crystal  space group  case  method  ionization potential [eV]  measured
half-Heusler IrSbTi  -  (1 0 0) slab, terminated by TiSb over Ir, from the bulk band edges  DFT-r2SCAN  4.32  -
CoMnO12V4  #1  (0 1 0) slab, terminated by O (out of VO) over V (out of VO) and 2 O, from the bulk band edges  r²SCAN+U  7.66  -
Ca3Sn2Sr  #26  (0 1 1) slab, terminated by Ca over Sn and Ca, from the bulk band edges  DFT-r2SCAN  2.94  -
NiSnTeO6  P-31c  (0001) surface, ending in 3 O over NiTe, from the bulk band edges  DFT-HSE06  10.04  -
BeSe2Zn  #26  (1 0 0) slab, terminated by BeSe over ZnSe, from the bulk band edges  DFT-r2SCAN  5.99  -
scheelite-type lithium scandium tetrafluoride  -  (1 1 2) slab, terminated by F over F and F, from the bulk band edges  DFT-r2SCAN  9.60  -
Cu2O4Y  #15  (1 1 0) slab, terminated by half a plane of Cu over YO, from the bulk band edges  DFT-r2SCAN  5.42  -
Ag2GeSeTe2  #36  (1 0 0) slab, terminated by Te over Ag, from the bulk band edges  r²SCAN+rVV10  4.99  -
Mn(PO4)F  P-1  (100) surface, ending in half a plane of Mn over F, from the bulk band edges  DFT-HSE06  8.94  -
scandium sesquitelluride (Sc2Te3)  #12  (1 0 -1) slab, terminated by Sc2Te3 over Sc2Te3, from the bulk band edges  r²SCAN+rVV10  4.88  -
Cu3PSe3S  Cm  (110) surface, ending in half a plane of Cu over Se, Cu and S, from the bulk band edges  DFT-HSE06  5.07  -
Mg3CdTe4  P-43m  (100) surface, ending in Mg (out of MgCd) over 2 Te, from the bulk band edges  r²SCAN+rVV10  7.08  -
KMnF4·H2O  C2/c  (10-1) surface, ending in H over HO, from the bulk band edges  DFT-HSE06  7.35  -
Ni5O8  #12  (1 1 0) slab, terminated by O over O and Ni, from the bulk band edges  DFT-HSE06  7.08  -
BaNb2O11P2  #167  (01-114) slab, terminated by O over half a plane of O and O, from the bulk band edges  DFT-HSE06  9.11  -
beta-Y2Si2O7  C2/m  (110) surface, ending in 2 O over Y, from the bulk band edges  DFT-HSE06  7.83  -
Mn2O7Y2  #227  (2 1 1) slab, terminated by half a plane of YMn over 2 O, from the bulk band edges  r²SCAN+U  6.23  -
KSn(C2O4)F  P21/c  (101) surface, ending in 2 O (out of 3 O) over SnC, C, O (out of 3 O) and OF, from the bulk band edges  r²SCAN+rVV10  6.09  -
sphalerite-type cadmium(II) telluride  -  (1 1 0) slab, terminated by CdTe over CdTe, from the bulk band edges  DFT-HSE06  5.73  ionisation energy = 5.78 eV ((110) face)
zinc-blende GeSi  -  (1 1 0) slab, terminated by GeSi over GeSi, from the bulk band edges  DFT-r2SCAN  5.00  -
FeSi-type osmium monosilicide  #198  (1 1 1) slab, terminated by half a plane of Os over 3 Si, from the bulk band edges  DFT-HSE06  4.87  -
Al6Ba2O11  #58  (0 1 0) slab, terminated by 2 Al over O, from the bulk band edges  DFT-HSE06  7.49  -
BCaO4Sc  #62  (2 1 0) slab, terminated by 3 O over OB, from the bulk band edges  DFT-HSE06  6.85  -
CeCsF5  #14  (1 0 -1) slab, terminated by F (out of 3 F) over F, half a plane of F, 2 F, F, CsCeF3, Cs2Ce2F2, CsCeF3, F, 2 F and 3 F, from the bulk band edges  DFT-r2SCAN  8.81  -
cesium tribromocuprate(II) (CsCuBr3)  #20  (0 1 1) slab, terminated by Br over Cu (out of CuBr), half a plane of Br, Br (out of CuBr) and Br, from the bulk band edges  DFT-HSE06  7.24  -
MoO7Te2  #14  (0 1 1) slab, terminated by half a plane of O over Te, from the bulk band edges  DFT-HSE06  8.51  -
F7RhSr2  #14  (1 0 2) slab, terminated by 4 F over F, from the bulk band edges  DFT-r2SCAN  6.94  -
half-Heusler NiSnTh  -  (1 0 0) slab, terminated by ThSn over Ni, from the bulk band edges  DFT-HSE06  4.02  -
Ba2MgO3  #15  (0 0 1) slab, terminated by O over Ba, from the bulk band edges  DFT-HSE06  5.33  -
12R-AlCs2F6Na  -  (0001) slab, terminated by half a plane of Na over CsF3, from the bulk band edges  DFT-HSE06  6.73  -
lanthanum fluoride molybdate (LaMoO4F)  #12  (0 0 1) slab, terminated by O over Mo, from the bulk band edges  DFT-HSE06  9.74  -
MnOF  C2/m  (100) surface, ending in F over Mn2O2, from the bulk band edges  DFT-HSE06  8.44  -